First-principles data

MgO6Sr2U (#225) by HSE06 => computed smallest direct gap 4.187 eV, hole mass (harmonic mean over directions) 2.881 m_e
monoclinic BaTa$_{2}$Se$_{2}$S$_{4}$ (No. 8), at 2 GPa by MS-B86bl => computed smallest direct gap 1.155 eV
alpha-PbO, uniaxial strain ∥ [110]: -1% by r²SCAN+rVV10 => computed smallest direct gap 2.610 eV; vs measured: unstrained PbO (P4/nmm): smallest direct gap 2.84 eV (300 K, optical absorption)
rhombohedral Ga$_{3}$Al$_{4}$P$_{6}$As (No. 160), (0001) in-plane biaxial strain of +3.6%, no out-of-plane cell relaxation by r²SCAN-L => computed smallest direct gap 1.373 eV
tetragonal CaSnO$_{3}$ (No. 127), in the CaZrO$_{3}$ lattice by N12-SX => computed smallest direct gap 3.867 eV, median energy of the optical transitions 9.997 eV
RbMgCuTe2 (I-4m2), +3% uniaxial strain along [110] by HSE06 => computed smallest direct gap 2.567 eV, energy relative to the unstrained cell 1.823 meV/atom, uniaxial stress, positive in tension 0.666 GPa
InN by PBE0 => computed smallest direct gap 1.371 eV; vs measured: band gap 0.7 eV (wurtzite, 298 K, approximate)
AgAlS2 (P3m1) by HSE06 => computed smallest direct gap 2.958 eV; vs measured: AgAlS2 (I-42d): band gap 3.13 eV (single crystal, room-temperature gap)
cinnabar (HgS) (P3221), -1.5% biaxial strain in the (11-20) plane by HSE06+D3 (remark: doubtful: two programs disagree under rev-vdW-DF2) => computed smallest direct gap 2.524 eV; vs measured: unstrained HgS (P3121): band gap 2.0 eV (red form)
Ba3GaO4F (I4/mcm) by HSE06 => computed smallest direct gap 5.798 eV
orthorhombic SnGe$_{3}$Si$_{6}$ (No. 44), +0.75% [001]/[010] shear strain by HSE06 => computed smallest direct gap 0.709 eV, energy relative to the unstrained cell 0.252 meV/atom, shear stress 0.523 GPa
orthorhombic C$_{3}$S$_{2}$ (No. 64) by PBE0 => computed smallest direct gap 3.624 eV
orthorhombic GaAlO$_{3}$ (No. 63) by PBEsol => computed smallest direct gap 2.803 eV; vs measured: GaAlO3 (alloy, R-3c): band gap 6.45 eV (film, XPS energy-loss onset)
monoclinic Na$_{3}$Mn$_{2}$BiO$_{6}$ (No. 5), (001) in-plane biaxial strain of +2.25%, no out-of-plane cell relaxation by DD-r²SCANH => computed smallest direct gap 2.685 eV, largest spin moment on one atom 3.788 μB
tetragonal SeO$_{2}$ (No. 135), +2.25% [110]/[001] shear strain by HSE06+D3(BJ) => computed smallest direct gap 5.301 eV, median energy of the optical transitions 8.554 eV
KrF3 (P21/c), at 1.5 GPa by MN15 => computed smallest direct gap 6.692 eV